{"compound": "MoAl₂O₆", "space_group": "P4₂/mnm", "method": "CHGNet 0.3.0 (machine-learned potential)", "remark": "without LO-TO splitting", "highest phonon wavenumber at q = 0 (without LO–TO splitting) [cm^-1]": 743}
{"compound": "ordered TaSi₀.₅Ge₀.₅", "space_group": "Pmm2", "system": "uniaxial ε_[010] = +1.5%, ε_⊥ = 0", "method": "PET-OMAD-S (machine-learned potential)", "remark": "without LO-TO splitting", "highest phonon wavenumber at q = 0 (without LO–TO splitting) [cm^-1]": 369}
{"compound": "Zn₃PAs", "space_group": "Cmme", "method": "PET-MAD-S 1.6 (machine-learned potential)", "remark": "without LO-TO splitting", "highest phonon wavenumber at q = 0 (without LO–TO splitting) [cm^-1]": 303}
{"compound": "HfO₂", "space_group": "P4₂/nmc", "system": "uniaxial [001] strain of -0.5%", "lab value": "unstrained HfO2 (P21/c): highest zone-centre phonon 773 cm⁻¹ (Raman scattering)", "method": "DFT-PBE", "remark": "without LO-TO splitting", "highest phonon wavenumber at q = 0 (without LO–TO splitting) [cm^-1]": 658}
{"compound": "PtAl2", "space_group": "I4/mmm", "system": "-1% biaxial strain in the (001) plane", "method": "PW91", "remark": "without LO-TO splitting", "highest phonon wavenumber at q = 0 (without LO–TO splitting) [cm^-1]": 426}
{"compound": "AlCuO₂", "space_group": "P3m1", "lab value": "AlCuO2 (delafossite 3R, R-3m): highest zone-centre phonon 773 cm⁻¹ (powder, 300 K, Raman spectroscopy)", "method": "SevenNet-0 (machine-learned potential)", "remark": "without LO-TO splitting", "highest phonon wavenumber at q = 0 (without LO–TO splitting) [cm^-1]": 818}
{"compound": "Sb₂Se₂Te", "space_group": "R3m", "system": "-1% (0001) biaxial strain", "method": "PBE+D3(BJ)", "remark": "without LO-TO splitting", "highest phonon wavenumber at q = 0 (without LO–TO splitting) [cm^-1]": 195}
{"compound": "ordered HfSiSe₀.₅S₀.₅", "space_group": "P4mm", "method": "MACE-MPA-0 (machine-learned potential)", "remark": "without LO-TO splitting", "highest phonon wavenumber at q = 0 (without LO–TO splitting) [cm^-1]": 295}
{"compound": "VNb₂TaO₁₀", "space_group": "Amm2", "method": "PET-OMat-S+D3(BJ) (machine-learned potential)", "remark": "without LO-TO splitting", "highest phonon wavenumber at q = 0 (without LO–TO splitting) [cm^-1]": 967}
{"compound": "ordered Ge₀.₇₅Si₀.₂₅", "space_group": "P4̄m2", "system": "-3% (100) biaxial strain", "method": "DFT (LDA)", "remark": "without LO-TO splitting", "highest phonon wavenumber at q = 0 (without LO–TO splitting) [cm^-1]": 422}
{"compound": "rock-salt ZrN", "space_group": "Fm-3m", "method": "DFT (LDA)", "remark": "without LO-TO splitting", "highest phonon wavenumber at q = 0 (without LO–TO splitting) [cm^-1]": 512}
{"compound": "NbHfO₄", "space_group": "P4̄m2", "method": "PET-OMat-S (machine-learned potential)", "remark": "without LO-TO splitting", "highest phonon wavenumber at q = 0 (without LO–TO splitting) [cm^-1]": 626}
{"compound": "Co₂NI", "space_group": "P4̄m2", "method": "DFT-PBEsol", "remark": "without LO-TO splitting", "highest phonon wavenumber at q = 0 (without LO–TO splitting) [cm^-1]": 606}
{"compound": "Pb₃O₂Se", "space_group": "I4/mmm", "method": "MACE-MPA-0 (machine-learned potential)", "remark": "without LO-TO splitting", "highest phonon wavenumber at q = 0 (without LO–TO splitting) [cm^-1]": 264}
{"compound": "wurtzite GaAs", "space_group": "P63mc", "system": "-0.8% uniaxial strain along [1-100]", "lab value": "GaAs (P63mc): highest zone-centre phonon 267 cm⁻¹ (nanostructure, Raman scattering at room temperature)", "method": "SevenNet-0 (machine-learned potential)", "remark": "without LO-TO splitting", "highest phonon wavenumber at q = 0 (without LO–TO splitting) [cm^-1]": 221}
{"compound": "ordered GaP₀.₂As₀.₆Sb₀.₂", "space_group": "R3m", "method": "DFT-r2SCAN", "remark": "without LO-TO splitting", "highest phonon wavenumber at q = 0 (without LO–TO splitting) [cm^-1]": 356}
{"compound": "B2 RuSc", "method": "CHGNet 0.3.0 (machine-learned potential)", "remark": "without LO-TO splitting", "highest phonon wavenumber at q = 0 (without LO–TO splitting) [cm^-1]": 96}
{"compound": "ordered AlP₀.₅As₀.₅", "space_group": "P3m1", "system": "+2% (0001) biaxial strain", "method": "DFT (LDA)", "remark": "without LO-TO splitting", "highest phonon wavenumber at q = 0 (without LO–TO splitting) [cm^-1]": 455}
{"compound": "HfTaCN", "space_group": "P4/mmm", "method": "PET-OMAD-S (machine-learned potential)", "remark": "without LO-TO splitting", "highest phonon wavenumber at q = 0 (without LO–TO splitting) [cm^-1]": 606}
{"compound": "GaAlO3", "space_group": "Pm-3m", "method": "DFT-r2SCAN", "remark": "without LO-TO splitting", "highest phonon wavenumber at q = 0 (without LO–TO splitting) [cm^-1]": 868}
{"compound": "Li2AgSb", "space_group": "Cmcm", "system": "+1.6% biaxial strain in the (001) plane", "method": "DFT (LDA)", "remark": "without LO-TO splitting", "highest phonon wavenumber at q = 0 (without LO–TO splitting) [cm^-1]": 393}
{"compound": "SnBrI", "system": "two-dimensional structure", "method": "MACE-MPA-0 (machine-learned potential)", "remark": "without LO-TO splitting", "highest phonon wavenumber at q = 0 (without LO–TO splitting) [cm^-1]": 144}
{"compound": "PbBa₂P₂", "space_group": "P4̄m2", "method": "MACE-MPA-0 (machine-learned potential)", "remark": "without LO-TO splitting", "highest phonon wavenumber at q = 0 (without LO–TO splitting) [cm^-1]": 199}
{"compound": "ordered Ga₀.₅Al₀.₅Ni", "space_group": "Fm3̄m", "method": "DFT (LDA)", "remark": "without LO-TO splitting", "highest phonon wavenumber at q = 0 (without LO–TO splitting) [cm^-1]": 322}